Q: What does r²SCAN+rVV10 give for Pb2Sc5Hf2N6 (P63/mmc)?
A: The calculated band-gap energy is 0.00 eV.

Q: What does r2SCAN give for Tc3FeAl8 (P4/mmm)?
A: The largest atomic magnetic moment is 2.14 Bohr magnetons, the volume magnetization μ0M is 0.16 T, the absolute DOS spin polarization at EF is 46 % and the energy change from FM to the most stable non-FM ordering is 118 meV per magnetic atom.

Task: estimate the r²SCAN+rVV10 result for Li3Ti5Ir3Pt2Sn5 (I-4m2).
Answer: modulus of elasticity in shear 73 GPa and Young's modulus 190 GPa

Q: What does r²SCAN+rVV10 give for ordered In0.8Ga0.2Te (Cmcm)?
A: The formation energy is -0.43 eV atom⁻¹.

Task: estimate the r2SCAN result for LiMnScWO6 (R3).
Answer: largest atomic magnetic moment 4.03 Bohr magnetons, volume magnetization μ0M 0.00 T and energy change from FM to the most stable non-FM ordering -19 meV per magnetic atom

Q: What does PBEsol give for Sc3RuC4 (Immm)?
A: The calculated band-gap energy is 0.00 eV.

Task: estimate the RPBE result for the TaCo4Ga3 (001) surface (Pmmn) (remark: on (001), O next to Ga, H to Co).
Answer: RPBE energy barrier for dissociative chemisorption of H2O(g) 0.93 eV and RPBE energy of the H2O dissociation transition state relative to the gas-phase molecule and clean surface 0.93 eV

Q: What does PBE0 give for Sr2ZrGeO6 (I4/m)?
A: The magnetization M is 0.00 Bohr magnetons per atom.

As measured, In0.25Ga0.75N (alloy, wurtzite, P63mc) has a band gap of 2.71 eV (film, spectroscopic ellipsometry).
Task: estimate the HSE06 result for ordered In0.25Ga0.75N (Pmc21).
Answer: calculated band-gap energy 2.19 eV

Q: What does r2SCAN give for Ca7Nb2O12 (P2/c)?
A: The average volume per atom is 13.5 Å3/atom.

Q: What does r²SCAN+U give for LiNd3CuTi(SO4)4(TeO3)4 (P1)?
A: The formation energy is -2.06 eV atom⁻¹.

Q: What does r²SCAN+U give for Mg2Ni2Ta2O9 (P3c1)?
A: The average volume per atom is 10.7 Å3/atom.

Task: estimate the PBEsol result for VW3C4 (P63/mmc).
Answer: calculated band-gap energy 0.00 eV

Q: What does r²SCAN+rVV10 give for Na2MgSiTe4 (I-4)?
A: The crystal density is 3.80 g/cm³, the energy relative to the most stable decomposition products is 64 meV/atom and the E_coh is 3.07 eV atom⁻¹.

Q: What does DD-r²SCANH give for Dy2O3 (P-3m1) (remark: 4f levels left out)?
A: The smallest vertical gap relative to the band gap Eg, both from DD-r2SCANH is 0.32 eV.

Q: What does r2SCAN give for Ba2Ti3NbAs4O2 (Cmmm)?
A: The calculated band-gap energy is 0.00 eV.

Q: What does r2SCAN give for TaCr2 (Fd-3m)?
A: The calculated band-gap energy is 0.00 eV.

Q: What does r²SCAN+rVV10 give for K7Sc15S18 (R-3)?
A: The average volume per atom is 25.4 Å3/atom.

Q: What does r²SCAN+U give for ScMoO5 (C2/c)?
A: The formation energy is -2.35 eV atom⁻¹.

Task: estimate the r²SCAN+rVV10 result for InSnF7 (P21).
Answer: incompressibility 53 GPa

Task: estimate the r2SCAN result for the SrCu2Si2 (112) surface (I4/mmm).
Answer: work function φ 3.86 eV

Task: estimate the r2SCAN result for NiPt2Sn6 (P4bm).
Answer: incompressibility 104 GPa

Task: estimate the HSE06 result for LiPb3SiSe4I3 (P63).
Answer: calculated band-gap energy 3.10 eV

Task: estimate the r2SCAN result for the (112) surface of ZrP2 (I4/mcm).
Answer: surface energy per unit area 1.42 J/m2